DFT results

formula	symmetry	case	functional	remark	result	experiment
Sr2Ir2GeSi	P4mm	-	DFT-HSE06	doubtful: it includes the strain energy of another functional's geometry	energy of formation -0.77 eV/atom	-
trigonal Sn3Ti2S6Se4	No. 156	-	rev-vdW-DF2	-	energy of formation -0.76 eV/atom	-
PtPdSe3S	Cm	-	r²SCAN+D3(BJ)	-	volume 21.6 Å³/atom	-
orthorhombic CaPdF5 (calcium palladium fluoride)	No. 71	-	BEEF-vdW	-	density of states within about 0.2 eV of the Fermi level 0.221 states/eV per atom	-
Cr3GaC2	P63/mmc	-0.5% uniaxial strain along [11-20]	HSEsol	-	density of states within about 0.4 eV of the Fermi level 0.269 states/eV per atom; spin polarisation near the Fermi level 25.31 %; largest spin moment on one atom 2.118 μB	-
Gd4Fe3CoSi4	I-42m	-	PET-OMat-S (machine-learned potential)	without LO-TO splitting	top optical phonon 382 cm-1	-
trigonal Ga2SbPAs2	No. 156	-	PBEsol+D3	-	density of states within about 0.4 eV of the Fermi level 0.261 states/eV per atom	-
Hf3Zr2MnGaSb2	Amm2	spins alternating (001) planes	DFT-PBEsol	-	net moment 0.00 μB/atom	-
LiNbO3-type TiZnO3	No. 161	+1.2% [0001] uniaxial strain	PET-OMAD-S (machine-learned potential)	-	energy relative to the unstrained cell 0.871 meV/atom; uniaxial stress, positive in tension 2.281 GPa	-
trigonal BaMn2F6 (barium manganese fluoride)	No. 162	in the unit cell of SrMn2F6	DFT-PBEsol	-	mean electron mass 0.52 m_e	-
triclinic C4H8N3O4P	No. 1	under an applied pressure of 1.5 GPa	HSE06+D3	-	volume 8.7 Å³/atom	C4H8N3O4P (P1) at ambient pressure: volume 9.61 Å³/atom (293 K, diffraction)
δ-VPO5	-	-1% [001] uniaxial strain	DFT-PBEsol	-	static permittivity 11.3	-
rhombohedral SnGe6Se3Te4	No. 160	under biaxial strain of +1.5% in the (0001) plane	rev-vdW-DF2	doubtful: two programs disagree under rev-vdW-DF2	hole mass (harmonic mean over directions) 0.787 m_e	-
orthorhombic Rb6O2ClBr	No. 65	-	DD-PBE0	-	calculated smallest direct gap 2.965 eV	-
cubic intermetallic Ti15Ru	No. 221	-	PET-OMat-S (machine-learned potential)	-	energy of formation -0.03 eV/atom	-
orthorhombic intermetallic Ag2Cu4Pt	No. 44	-	EAM (force field)	-	volume 13.9 Å³/atom	-
IrCo12Ga3	P4/mmm	-	DFT-PBEsol	-	energy of formation -0.04 eV/atom	-
TaRh3B	Pm-3m	-	RPA@r²SCAN	-	energy of formation -0.26 eV/atom	-
hexagonal intermetallic Co4Cu3Pd	No. 187	-	DFT-PBEsol	-	energy of formation 0.14 eV/atom	-
SeO3	P-421c	at 4 GPa	DD-RSH-CAM	-	calculated smallest direct gap 6.230 eV	-
Ti6Ga2O	Fm-3m	-	DFT-PBEsol	-	energy of formation -0.95 eV/atom	-
orthorhombic BaCaSnAs2 (barium calcium tin arsenide)	No. 36	-	DFT-HSE06	-	calculated band gap 1.00 eV	-
orthorhombic LaYAl2O6 (lanthanum yttrium aluminum oxide)	No. 51	Pmma site ordering, fraction of unlike pairs = 33%	MACE-MPA-0 (machine-learned potential)	-	energy of formation -3.44 eV/atom	-
LiNi3C	Pm-3m	-	AM05	-	density of states within about 0.2 eV of the Fermi level 1.032 states/eV per atom; largest spin moment on one atom 0.000 μB	-
monoclinic C2N2O6Se2	No. 15	-	HSE06+D3	-	mean distance from the Se site to its 2 nearest neighbours 1.586 Å	-
orthorhombic intermetallic FePt2Mn	No. 47	-	PBEsol+SOC	not the ground state	calculated band gap 0.00 eV	-
tetragonal KLiSn4Cl10 (potassium lithium tin chloride)	No. 97	under an applied pressure of 1.5 GPa	DFT-r2SCAN	-	change in volume -7.122 %	-
Hg5Zn2Te7	R-3m	-	DFT-r2SCAN	-	lattice constant a 4.226 Å; lattice constant c 73.24 Å; density 8.912 g/cm³; mean distance to the nearest neighbour 2.976 Å	-
trigonal Ga3Se2S	No. 156	under biaxial strain of +1.5% in the (0001) plane	PET-OMAD-S+D3(BJ) (machine-learned potential)	-	energy relative to the unstrained cell 3.712 meV/atom; mean in-plane stress, positive in tension 1.764 GPa	-
tetragonal RbLiZnTe2 (rubidium lithium zinc telluride)	No. 119	-	EV93	-	mean electronic relative permittivity 5.608; long-wavelength refractive index (mean over directions) 2.368	-
tetragonal intermetallic RuFeCoGa	No. 129	-	PBEsol+SOC	-	calculated band gap 0.00 eV	-
rhombohedral Fe6ZnSi (iron zinc silicide)	No. 166	-	DFT-PBEsol	-	density of states within about 0.2 eV of the Fermi level 0.895 states/eV per atom; spin polarisation near the Fermi level -22.31 %; largest spin moment on one atom 2.315 μB	-